MgGePBi in R3m, at p = 8 GPa
functional: DFT (PBE)
change in volume: -13.54 %

rutile GeO2 in P42/mnm, -1% biaxial strain in the (001) plane
functional: SevenNet-0 (machine-learned potential)
volume: 10 Å³ per atom
experimental value: unstrained GeO2 (P42/mnm): volume = 9.26 Å³/atom (diffraction)

HfPbO2S in P4/mmm, at p = 12 GPa
functional: optB86b-vdW
volume: 16 Å³ per atom

YTe in P-6m2, +2.25% biaxial strain in the (0001) plane, other dimensions held
functional: DFT (PBE)
lowest optical phonon at the zone centre (negative if imaginary): 143.1 cm⁻¹

Ga2ScB3N6 in R3, at 3 GPa
functional: rev-vdW-DF2
volume: 10 Å³ per atom

silver aluminum platinum oxide (AgAlPt3O8) in R3m, ε_biax = +1% in the (0001) plane
functional: DFT (PBEsol)
volume: 12 Å³ per atom

Ga4Te2SeS in P3m1
functional: PBE+D3(BJ)
lattice constant a: 3.903 Å
lattice constant c: 16.02 Å
density: 5.067 g/cm³
mean distance to the nearest neighbour: 2.503 Å

lanthanum chromium germanide (LaCrGe3) in P63/mmc, ferromagnetically ordered
functional: r2SCAN meta-GGA
density of states within about 0.2 eV of the Fermi level: 0.405 states/eV per atom
spin polarisation near the Fermi level: 35.91 %
largest spin moment on one atom: 2.389 μB
experimental value: LaCrGe3 (hexagonal perovskite, P63/mmc): ordered moment = 1.4 μB (for Cr, 5 K, neutron powder diffraction)

TeMoO6 in P4/mmm, at p = 5 GPa
functional: DFT (PBEsol)
volume: 13 Å³ per atom

chromium nickel antimonide (CrNiSb) in P-62m, ε_biax = +1% in the (0001) plane
functional: DFT (PBEsol)
largest spin moment on one atom: 3.092 μB
energy relative to the unstrained cell: 0.972 meV/atom
mean in-plane stress, positive in tension: 1.210 GPa

ordered Ge1.5Si1.5N4 in Imm2, (001) plane strained biaxially by +3%, remaining dimensions unchanged
functional: r2SCAN meta-GGA
computed smallest direct gap: 2.454 eV

SnTiBiNaO6 in R3, uniaxially strained by -2% along [11-20]
functional: DFT (PBEsol)
remark: doubtful
hole mass (harmonic mean over directions): 1.566 m_e

BaBPF10 in P-62m, +1% biaxial strain in the (0001) plane
functional: PET-OMAD-S (machine-learned potential)
volume: 15 Å³ per atom

strontium calcium tantalum oxide (SrCaTa2O6) in Imm2
functional: DFT-LDA
density of states within about 0.2 eV of the Fermi level: 0.269 states/eV per atom

ordered Hg0.5Zn0.5S in P63mc
functional: WC
remark: without LO-TO splitting
highest zone-center phonon: 340 cm⁻¹

GeBiGaSe4 in I-4m2
functional: PET-OMat-S (machine-learned potential)
remark: without LO-TO splitting
highest zone-center phonon: 170 cm⁻¹